Computed values

PBE gives orthorhombic RuB2 a volume of 9.0 Å³ per atom. Measurements on it find a volume of 8.97 Å³/atom (diffraction). r²SCAN+rVV10 predicts that orthorhombic K3Hg2Bi3 (space group Cmcm) has a volume of 34.0 Å³ per atom. r2SCAN predicts that tetragonal CsKMgPb (space group P4/nmm) has a volume of 50.9 Å³ per atom. r²SCAN+rVV10 predicts that orthorhombic K2NiSe2 (space group Immm) has a volume of 25.0 Å³ per atom. r2SCAN predicts that orthorhombic MgAl6P6Te (space group Cmc21) has a volume of 22.1 Å³ per atom. r2SCAN predicts that orthorhombic Mo2SiB2 (space group Cmcm) has a volume of 11.4 Å³ per atom. HSEsol predicts that rosiaite-type PbSb2O6 has a volume of 14.4 Å³ per atom. In experiments on it, the volume is 14.54 Å³/atom (diffraction). PBE0 gives cubic LiF (space group Fm-3m) a volume of 8.1 Å³ per atom. As measured, it has a volume of 8.17 Å³/atom (diffraction). PBE predicts that cubic WOs (space group Pm-3m) has a volume of 15.4 Å³ per atom. PBE predicts that orthorhombic Gd2YO3Cl3 (space group Pmmn) has a volume of 17.6 Å³ per atom. r2SCAN predicts that rhombohedral Ca3Ir3ZnGe4 (space group R3m) (without spin polarization) has a volume of 20.0 Å³ per atom. r2SCAN gives cubic LaEuIr4 (space group F-43m) a volume of 18.8 Å³ per atom.